We ran DFT (PBE) on a (100)-oriented ZnSiO3 surface (space group C2/m, #12) (17.8 Å slab) and found that its ionization potential is 6.28 eV.
We ran DFT-LDA on a (11-20)-oriented Sn2GePb surface (space group P3m1, #156) (4.5 Å slab) and found that its ionization potential is 4.50 eV.
We ran DFT (PBEsol) on a (100) surface slab of ordered Sn0.5Si0.5O2 (≈9-Å-thick layer, indices in the ordered crystal's lattice basis) and found that its ionization potential is 7.42 eV.
When a (11-20) surface slab of Sr2NF (approximately 8 Å thick, {110} in cubic notation, with bromine replacing the outermost fluorine) is calculated with DFT (PBEsol), the ionization potential is 2.85 eV.
When a 2D form of 3R-GaSe (3 monolayers) is calculated with rev-vdW-DF2 (remark: doubtful), the ionization potential is 5.47 eV. In the lab, GaSe (P-6m2) shows an ionisation energy of 5.4 eV (ultraviolet photoemission in ultrahigh vacuum).
When a 2D form of BN (space group Fmm2, #42) (3 monolayers) is calculated with r2SCAN meta-GGA, the ionization potential is 5.93 eV.
When a (11-20)-oriented ordered Al0.5In0.5N surface (space group R-3m, #166) (9.2 Å slab) is calculated with rVV10, the ionization potential is 4.67 eV.
We ran HSE06 hybrid DFT on the (010) surface of ScTaO4 (space group P-1) (5.1 Å film) and found that its ionization potential is 4.79 eV.
We ran DFT (PBE) on the (110) surface of AlN (space group F-43m) (13.9 Å film) and found that its ionization potential is 5.62 eV. When AlN (P63mc) is measured, the ionisation energy is 9.5 eV (air-exposed epitaxial film, unchanged after sputter and anneal, synchrotron ARUPS).
When a (001)-oriented ZrGeO4 surface (space group I4_1/a, #88) (5.3 Å slab) is calculated with HSE06@PBE, the ionization potential is 8.69 eV.
We ran rev-vdW-DF2 on a 2D form of 2H-WTe2 (space group P6_3/mmc, #194) (4 monolayers) and found that its ionization potential is 4.84 eV.
When a 2D form of MoSeTe (space group P-3m1, #164) (4 monolayers) is calculated with DFT-LDA, the ionization potential is 4.34 eV.
When a (311)-oriented cubic SrF2 surface (space group Fm-3m, #225) (5.3 Å slab) is calculated with r2SCAN+D3(BJ)-ATM, the ionization potential is 6.48 eV. Experimentally, SrF2 (Fm-3m) has an ionisation energy of 10.96 eV (printed as work function, counted from valence band top).
We ran r2SCAN meta-GGA on a (010)-oriented wolframite-type InTaO4 surface (17.4 Å slab) and found that its ionization potential is 7.31 eV.
We ran SCAN on a (11-20)-oriented ordered ZnSe0.8Te0.2 surface (space group R3m, #160) (6.0 Å slab) and found that its ionization potential is 5.71 eV.
When a (100)-oriented SiGe5 surface (space group I-4m2, #119) (H-terminated 6.0 Å slab) is calculated with r2SCAN meta-GGA, the ionization potential is 4.74 eV.
When a (001) surface slab of ScN (with a thickness of about 14 Å) is calculated with r2SCAN meta-GGA, the ionization potential is 3.73 eV.
When a sheet of In5GaSe6 is calculated with DFT-LDA (remark: doubtful), the ionization potential is 5.93 eV.
We ran r2SCAN+D3(BJ) on a (110)-oriented Nowotny–Juza LiZnP surface (6.1 Å slab) and found that its ionization potential is 4.32 eV.
When a (010)-oriented ordered Ga0.4Al0.6P0.4As0.6 surface (space group Cm, #8) (5.9 Å slab) is calculated with PBE+D3, the ionization potential is 5.36 eV.
When the (100) surface of Ca4P2O (space group I4/mmm) (4.5 Å film) is calculated with PBE+D4, the ionization potential is 3.02 eV.
We ran PBE+D3(BJ) on a (010)-oriented ordered Ga0.75Al0.25As surface (space group Cm, #8) (8.2 Å slab) and found that its ionization potential is 4.98 eV.
When a (11-20)-oriented ordered Cd0.5Zn0.5O surface (space group P3m1, #156) (6.9 Å slab) is calculated with DFT (PBE), the ionization potential is 5.81 eV.
We ran DFT (PBEsol) on the (100) surface plane of cotunnite (PbCl2) (7.5 Å slab) and found that its ionization potential is 5.69 eV.